Computed values

SrPtGa (space group #187) by r²SCAN -> V/N 24.3 Å³ per atom
PdGa (space group #221) by WC -> V/N 14.5 Å³ per atom; vs experiment: PdGa (P213): volume 14.68 Å³/atom (295 K, diffraction)
CsRbPdH4 (space group Pmmm) by WC -> V/N 21.8 Å³ per atom
Sr₂Bi₂O₇ (space group #74), [001] axis strained uniaxially by -1.6% by r2SCAN+D3(BJ)+SOC -> V/N 14.9 Å³ per atom
PtNi₅ (space group #10) by r²SCAN -> V/N 11.4 Å³ per atom
KLiSO4 (space group F-43m) by vdW-DF2 -> V/N 16.5 Å³ per atom; vs experiment: KLiSO4 (P63): volume 14.12 Å³/atom (diffraction)
KYS₂ (space group #164) by DFT-LDA -> V/N 24.4 Å³ per atom; vs experiment: KYS2 (R-3m): volume 25.54 Å³/atom (293 K, diffraction)
Al3Ga2PAs4 (space group Imm2) by GFN1-xTB (tight binding) -> V/N 22.3 Å³ per atom